First-principles data

HISS run on rhombohedral Ga₂Al₃ in R-3m, (10-11) face, 7.5 Å slab finished: calculated band gap = 0.00 eV
HISS run on rhombohedral YZnAsO in R-3m, (11-20) face, 7.8 Å slab finished: calculated band gap = 2.10 eV; vs expt.: bulk YZnAsO (P4/nmm): band gap 1.9 eV (optical)
vdW-DF2 run on monoclinic CuBiO₂ in C2/m, (010) face, 9.0 Å slab finished: calculated band gap = 1.12 eV
BEEF-vdW run on Mg8Rh2Au in C2/m finished: calculated band gap = 0.00 eV
HSE run on tetragonal BaMgBiF in P4/nmm, (100) face, 11.6 Å slab finished: calculated band gap = 1.16 eV; vs expt.: bulk BaMgBiF (LaOAgS-type (1111) tetragonal, P4/nmm): band gap 0.9 eV (powder, diffuse reflectance)
GGA-PBEsol run on monoclinic In₃GaScAlP₆ in C2 finished: calculated band gap = 1.36 eV
HSEsol run on orthorhombic TiNb₅Ta₂C₆ in Amm2 finished: calculated band gap = 0.00 eV
mBEEF run on trigonal Rh₇Pt₂ in P-31m, (0001) face, 6.6 Å slab finished: calculated band gap = 0.00 eV
HSE run on orthorhombic Ta₅Co in Cmmm, (100) face, 9.1 Å slab finished: calculated band gap = 0.00 eV
PBEsol+DMFT run on monoclinic Mg₂MnIBr₅ in Cm finished: calculated band gap = 4.21 eV
r²SCAN run on tetragonal Ti₂Mo in I4/mmm, (001) face, 4.7 Å slab finished: calculated band gap = 0.00 eV
HSE12s run on cubic SnN₂ in Pa-3, (001) face, 7.6 Å slab finished: calculated band gap = 1.02 eV